DFT results

Q: What does LDA+SOC give for β-O (R-3m, no. 166)?
A: The calculated band-gap energy is 0.91 eV.

Q: What does HSE12 give for Cu3PS4 (I-42m, no. 121)?
A: The calculated band-gap energy is 2.57 eV.

Q: What does HSEsol give for GeS4Sc2 (F222, no. 22)?
A: The calculated band-gap energy is 0.91 eV.

Q: What does GW (G₀W₀@HSE06) give for O4PtSe (Cmcm, no. 63) (at 5 GPa)?
A: The calculated band-gap energy is 2.07 eV.

Task: estimate the HSE06 result for HfO10SnW2 (Cm, no. 8) (on the lattice of HfVW2O10).
Answer: calculated band-gap energy 1.62 eV

Task: estimate the HSE03 result for Zr2Te (Cmcm).
Answer: calculated band-gap energy 0.00 eV

Q: What does PBEsol give for RuCo6 (C2/m) (+1% biaxial strain in the (100) plane, other dimensions held)?
A: The calculated band-gap energy is 0.00 eV.

Q: What does HSE06 give for O6Ta2Ti (C2/m, no. 12) (C2/m order with 67% unlike pairs)?
A: The calculated band-gap energy is 0.00 eV.

Q: What does HSE06 give for Hf6Zn7 (R-3m, no. 166)?
A: The calculated band-gap energy is 0.00 eV.

Task: estimate the r²SCAN+rVV10 result for tetragonal CHN (at 1 GPa).
Answer: calculated band-gap energy 6.68 eV

Task: estimate the TASK result for S3Zr (Cmcm, no. 63) (at 4.5 GPa).
Answer: calculated band-gap energy 1.34 eV
Experiment gives S3Zr (monoclinic, P21/m) at ambient pressure an optical gap of 2.17 eV (single crystal, optical transmission).

Q: What does PBEsol+SOC give for CN2Pd (Cmcm, no. 63) (on the lattice of NiCN2) (remark: doubtful: a missing or small moment may come from starting with too little spin, or none)?
A: The calculated band-gap energy is 0.00 eV.

Q: What does r²SCAN give for NiO (R-3m, no. 166)?
A: The calculated band-gap energy is 2.30 eV.
When NiO (R-3m) is measured, the band gap is 4.0 eV (powder, O K-edge x-ray emission and absorption).

Task: estimate the HSE06 result for PoSe3 (Im-3m).
Answer: calculated band-gap energy 0.00 eV

Q: What does MN12-SX give for F6Fr2Ni (Fm-3m, no. 225)?
A: The calculated band-gap energy is 4.93 eV.

Task: estimate the HSE06 result for Hf2PtSe10Zr2 (P3m1, no. 156) (-1.5% uniaxial strain along [11-20]).
Answer: calculated band-gap energy 0.61 eV

Task: estimate the DD-RSH-CAM result for C8H4N2 (P21/c, no. 14).
Answer: calculated band-gap energy 5.97 eV

Task: estimate the HSE06 result for CoIrMnSn (F-43m, no. 216).
Answer: calculated band-gap energy 0.00 eV

Task: estimate the PBEsol result for stannite Cu2HgGeS4 (I-42m) (-1% uniaxial strain along [100]).
Answer: calculated band-gap energy 0.00 eV
Experiment gives unstrained Cu2HgGeS4 (high-temperature orthorhombic, Pmn21) a band gap of 1.6 eV.

Task: estimate the HSE06 result for O6SnY2Zn (C2/m, no. 12) (at 5 GPa).
Answer: calculated band-gap energy 4.53 eV

Q: What does PBEsol+D3 give for Ba2BiHgSb (Cmc21, no. 36) (+1.5% biaxial strain in the (001) plane, other dimensions held)?
A: The calculated band-gap energy is 0.00 eV.

Q: What does HSE06 give for Lu6WO12 (R-3)?
A: The calculated band-gap energy is 4.44 eV.

Task: estimate the PBEsol result for AgAu2Bi2In (P-4m2, no. 115) (on the lattice of AgAu2InSb2).
Answer: calculated band-gap energy 0.00 eV

Task: estimate the TASK result for In5LaY4 (P4/mmm, no. 123).
Answer: calculated band-gap energy 0.00 eV

Task: estimate the HSE06 result for N2NbTa (Pmm2, no. 25) (Pmm2 order with 25% unlike pairs).
Answer: calculated band-gap energy 0.00 eV

Task: estimate the GLLB-SC result for monoclinic CaGe2O5 (at 4 GPa).
Answer: calculated band-gap energy 5.46 eV

Task: estimate the r²SCAN result for Cu2GaMn (Fm-3m, no. 225).
Answer: calculated band-gap energy 0.00 eV

Q: What does PBEsol+DMFT give for CoGeOS (P4/nmm, no. 129)?
A: The calculated band-gap energy is 0.00 eV.

Q: What does GLLB-SC give for GeO (P63mc)?
A: The calculated band-gap energy is 2.50 eV.

Task: estimate the rMS-RPBEl result for Ag2AuIn2 (I4mm, no. 107).
Answer: calculated band-gap energy 0.00 eV

Q: What does PBEsol give for BrO4Y3 (P4/mmm, no. 123)?
A: The calculated band-gap energy is 1.52 eV.

Task: estimate the PBEsol0 result for NNb (I41md, no. 109).
Answer: calculated band-gap energy 1.50 eV
Experiment gives NNb (Fm-3m) a band gap of 0 eV (a metal, no gap).